First-principles data

## B3-type Al0.83Sc0.17N with Y at 12.5% cation-site occupancy, stress-free, one quasi-random Al34Sc8Y6N48 cell
DFT-LDA results
remark: not checked against measurements
a-axis lattice constant: 4.522 Å

## zinc-blende-type GaN alloyed with Be and Sn at cation fractions of 16.7% and 16.7%, respectively, stress-free, one quasi-random Ga32Be8Sn8N48 cell
DFT-LDA results
remark: not checked against measurements
a-axis lattice constant: 4.447 Å

## layered hexagonal (held flat) AlN with La on 16.7% of the cation sites, clamped to the wurtzite phase's (0001) plane at +2% biaxial strain, one quasi-random Al40La8N48 cell
DFT (r2SCAN) results
remark: not checked against measurements
a-axis lattice constant: 3.316 Å
c: 4.899 Å

## orthorhombic NiNbB2 (Pnma), axes b < a < c
DFT (r2SCAN) results
cell parameter a: 5.997 Å
length of lattice vector b: 3.125 Å
lattice constant c: 8.158 Å

## AuCu3-type In3Y (Pm-3m)
DFT (r2SCAN) results
cell parameter a: 4.6156 Å
experiment: a = 4.6 Å (diffraction)

## Sc- and P-codoped o-HfO2 (Pca2₁), Sc at 9.38% and P at 9.38% of the cation sublattice, stress-free, one quasi-random Hf26Sc3P3O64 cell
DFT-LDA results
remark: not checked against measurements
a-axis lattice constant: 5.201 Å
unit-cell dimension along the b axis: 4.957 Å
c: 5.008 Å

## wurtzite Al0.75Sc0.25N doped with Ca on 6.25% of cation sites and charge-compensated by vacancies on 2.08% of the N sites, stress-free, one quasi-random Al33Sc12Ca3N47 cell
r²SCAN+rVV10 results
remark: not checked against measurements
a-axis lattice constant: 3.277 Å
c: 4.961 Å

## Ca/Ti co-substituted GaN in the layered hexagonal phase, kept flat, with cation-site fractions of 12.5% and 12.5%, respectively, stress-free, one quasi-random Ga36Ca6Ti6N48 cell
r²SCAN+rVV10 results
remark: not checked against measurements
a-axis lattice constant: 3.414 Å
c: 4.623 Å

## the 180° domain wall on (21-30) in wurtzite Zn0.750Mg0.250O, an IDB* with a kink every 2½ cells, whose step moves those kinks, one random arrangement of 216 sites
r²SCAN+rVV10 results
single-domain lattice constant a: 3.235 Å
c-axis lattice constant of the single-domain state: 5.169 Å

## Zr-alloyed SrTiO3 perovskite with 6 Zr on the Ti sublattice per 8 formula units, one quasi-random cell, stress-free, space group P21, pseudocubic axes a ≤ b ≤ c
r²SCAN+rVV10 results
remark: not checked against measurements
a-axis lattice constant: 4.049 Å
length of lattice vector b: 4.053 Å
lattice constant c: 4.062 Å
unit-cell volume per formula unit (V/Z): 66.65 Å^3
average cation–anion–cation bond angle between linked octahedra: 159.1 degrees

## wurtzite AlN with 25% Sc on the cation sublattice, (0001) film at 0% biaxial strain, one quasi-random Al36Sc12N48 cell
DFT-LDA results
remark: not checked against measurements
a-axis lattice constant: 3.203 Å
c: 4.940 Å

## Al-substituted wurtzite ZnO (cation-site fraction 12.5%) with compensating cation vacancies (cation-site fraction 6.25%), stress-free, one quasi-random Zn39Al6O48 cell
r²SCAN+rVV10 results
remark: not checked against measurements
a-axis lattice constant: 3.205 Å
c: 5.139 Å

## rutile TiO2 codoped with 1 Y_Ti and 1 F_O per 16 f.u., lowest arrangement found, stress-free, space group Cm, the ideal rutile cell's axes a ≤ b
DFT (PBEsol) results
remark: not checked against measurements; the rutile cell can't hold a distortion that may lower it
a-axis lattice constant: 4.624 Å
length of lattice vector b: 4.624 Å
lattice constant c: 2.979 Å
unit-cell volume per formula unit (V/Z): 31.86 Å^3
maximum angular distortion of the unit cell from 90°: 0.1 degrees

## rutile TiO2 codoped with 2 Al_Ti and 2 Cl_O per 8 f.u., lowest arrangement found, stress-free, space group Cm, the ideal rutile cell's axes a ≤ b
DFT-LDA results
remark: not checked against measurements
a-axis lattice constant: 4.756 Å
length of lattice vector b: 4.756 Å
lattice constant c: 2.933 Å
unit-cell volume per formula unit (V/Z): 32.86 Å^3
maximum angular distortion of the unit cell from 90°: 7.9 degrees

## ZrNi2Si2 (I4/mmm)
DFT (r2SCAN) results
cell parameter a: 3.749 Å
lattice constant c: 9.6481 Å
experiment: a = 3.75, c = 9.68 Å (diffraction)

## Gd-doped rocksalt AlN with 4.17% of the cation sites substituted, stress-free, one quasi-random Al46Gd2N48 cell
r²SCAN+rVV10 results
remark: not checked against measurements
a-axis lattice constant: 4.093 Å